Simulation summary

PET-OMAD-S (machine-learned potential) run on Al₂InP₃ (space group Imm2) (remark: without LO-TO splitting) finished: top optical phonon = 433 cm-1
PBEsol run on Cu₂As (space group Immm) finished: volume = 14.2 Å³/atom; vs lab value: Cu2As (P4/nmm): volume 14.21 Å³/atom (diffraction)
rev-vdW-DF2 run on BiIn (space group P4/nmm), (001) biaxial strain, ε∥ = +2.4%, ε⊥ = 0 finished: mean Fermi velocity = 5.976 10⁵ m/s, energy relative to the unstrained cell = 9.895 meV/atom, mean in-plane stress, positive in tension = 1.938 GPa
vdW-DF-cx run on AuRb₃CsICl₂ (space group Pm) finished: energy of formation = -1.67 eV/atom
PBEsol run on PbCs₂Br₂At₂ (space group I4/mmm), external pressure of 1.5 GPa finished: volume = 43.4 Å³/atom
r²SCAN run on InAlO3 (space group R3m), +1.5% uniaxial strain along [11-20], other dimensions held finished: energy relative to the unstrained cell = 2.170 meV/atom, uniaxial stress, positive in tension = 4.645 GPa
HISS run on ω-Nb finished: computed band gap = 0.00 eV; vs lab value: Nb (Im-3m): band gap 0 eV (a metal, no gap)
Stillinger-Weber (force field) run on ZnTe (space group P6₃mc) finished: volume = 28.4 Å³/atom; vs lab value: ZnTe (F-43m): volume 28.22 Å³/atom (diffraction)
r²SCAN run on RbICl2 (space group P63/mmc) finished: volume = 47.1 Å³/atom
HSE06 run on Al₄NP₂As (space group Cm), in the Ga₄NP₂As lattice finished: computed band gap = 0.96 eV
HSE06 run on TaCaGe (space group P4/nmm) (remark: doubtful: it includes the strain energy of another functional's geometry) finished: energy of formation = -0.46 eV/atom
TPSS run on GaNiTa (space group F4̄3m), biaxial ε∥ = +1%, (001) plane finished: volume = 15.6 Å³/atom